Computed values

Q: What does LDA give for hexagonal WN (No. 187) (remark: without LO-TO splitting)?
A: The ω_max(Γ) is 506 cm-1.

Task: estimate the SevenNet-0 (machine-learned potential) result for NbKSe₃ (No. 160) (remark: without LO-TO splitting).
Answer: ω_max(Γ) 264 cm-1

Q: What does r²SCAN+D3(BJ) give for ordered Mg₀.₂₅Zn₀.₇₅S (No. 156) (biaxially strained by -0.75% in the (0001) plane) (remark: without LO-TO splitting)?
A: The ω_max(Γ) is 408 cm-1.

Q: What does PET-OMAD-S (machine-learned potential) give for AlInAsSb (No. 160) ([0001] axis strained uniaxially by -1%) (remark: without LO-TO splitting)?
A: The ω_max(Γ) is 345 cm-1.

Task: estimate the PET-MAD-S 1.6+D3(BJ) (machine-learned potential) result for CdTeMoO₆ (No. 113) (remark: without LO-TO splitting).
Answer: ω_max(Γ) 937 cm-1

Q: What does r2SCAN give for an atomically thin sheet of TaTeSe (in the MoTeSe lattice) (remark: without LO-TO splitting)?
A: The ω_max(Γ) is 253 cm-1.

Task: estimate the PBEsol result for grattarolaite (Fe₃PO₇) (biaxially strained by -1.5% in the (0001) plane) (remark: not the ground state; without LO-TO splitting).
Answer: ω_max(Γ) 1026 cm-1

Task: estimate the PBE result for chalcopyrite-type LiPN₂ (remark: without LO-TO splitting).
Answer: ω_max(Γ) 1017 cm-1

Q: What does PBE+rVV10L give for BAlN₂ (No. 156) (remark: without LO-TO splitting)?
A: The ω_max(Γ) is 1006 cm-1.

Q: What does PET-OMat-S (machine-learned potential) give for Ta₂HfN₃ (No. 10) (remark: without LO-TO splitting)?
A: The ω_max(Γ) is 543 cm-1.

Experiment gives unstrained SiC (3-layer polytype, F-43m) a highest zone-centre phonon of 795 cm⁻¹ (Raman).
Q: What does MEAM (force field) give for wurtzite SiC (biaxially strained by +1.2% in the (101̄0) plane) (remark: without LO-TO splitting)?
A: The ω_max(Γ) is 1214 cm-1.

Q: What does PET-OMat-S (machine-learned potential) give for NiHfGe (No. 216) (remark: without LO-TO splitting)?
A: The ω_max(Γ) is 237 cm-1.

Task: estimate the PBEsol result for BaB6 (Pm-3m) (remark: without LO-TO splitting).
Answer: ω_max(Γ) 1130 cm-1

Q: What does MACE-MPA-0 (machine-learned potential) give for RuScLa₂O₆ (No. 225) (remark: without LO-TO splitting)?
A: The ω_max(Γ) is 768 cm-1.

Experiment gives Al4C3 (R-3m) a highest zone-centre phonon of 864 cm⁻¹ (the highest of six Raman-active modes, at room temperature, by Raman spectroscopy, on a powder).
Task: estimate the PBEsol result for rhombohedral Al₄C₃ (biaxially strained by +1.5% in the (0001) plane) (remark: without LO-TO splitting).
Answer: ω_max(Γ) 860 cm-1

Q: What does PBE+D3(BJ) give for Bi₂Li₂SO₃ (No. 44) (remark: without LO-TO splitting)?
A: The ω_max(Γ) is 436 cm-1.